Ni2AsSb [P-6m2, #187] by DFT-r2SCAN -> density of states within about 0.2 eV of the Fermi energy 0.459 states/eV per atom, Fermi velocity averaged over the Fermi surface 6.276 10⁵ m/s
stannite-type Cu2MnSnS4 by DFT-PBEsol -> a 5.418 Å, c-axis length 10.69 Å; vs measured: a = 5.548, c = 10.844 Å (single crystal, 293 K, single-crystal X-ray diffraction)
wurtzite InSb [P63mc], (11-20) surface, 9.4 Å film by DFT-PBE -> calculated band gap Eg 0.93 eV; vs measured: bulk InSb (ZnS type, F-43m): band gap 0.17 eV (298 K)
Ni2GeSi(110) slab [Pmm2, #25], 4.5 Å slab by DFT-PBEsol -> work function Φ 4.86 eV
Bi3SbTe6 [Pm, #6], 2D sheet, 1-layer slab by HSE06@PBE -> VBM depth below vacuum 5.46 eV
ZrSn2GeO8 [Pm, #6] by rigid-ion Morse (force field) -> bulk modulus B0 240 GPa
ZnPS3 [C2/m, #12] by DFT-HSE06 -> calculated band gap Eg 3.15 eV; vs measured: optical gap 3.4 eV
β-TeO3(11-20) slab, 7.6 Å slab by DFT-PBE -> VBM depth below vacuum 8.56 eV
pyrite-type AuSb2(001) slab, 13.3 Å slab by r²SCAN+rVV10 (remark: doubtful: it includes the strain energy of another functional's geometry) -> specific surface energy 0.58 J m⁻²
PtNiGe2, (010) film, about 11 Å thick (on the ordered crystal's own axes), with Si for the outermost Ge by r²SCAN+SOC -> work function Φ 4.95 eV
In4Al3GaS4Se4 [Pm, #6] by PBE+D3(BJ) -> effective mass of electrons 0.17 m0
Pb3SSe2(001) slab [Immm, #71], 19.2 Å slab by DFT (LDA) -> VBM depth below vacuum 4.73 eV
AuGaAl(11-20) slab [R-3m, #166], 6.4 Å slab by DFT-PBEsol -> work function Φ 4.58 eV
inverse spinel MgGa2O4 [Imma, #74] by DFT-PBEsol -> a 5.827 Å, unit cell dimension b 5.918 Å, c-axis length 8.262 Å
TiSe2, neutral vacant selenium site in a sheet, simulation box of 36 atoms by DFT-r2SCAN -> work function Φ 5.26 eV
β-HgS [F-43m], (110) surface, 18.7 Å film by DFT-HSE06 -> calculated band gap Eg 0.98 eV; vs measured: HgS (F-43m): optical gap 0.54 eV (film, absorption edge from transmission and reflection)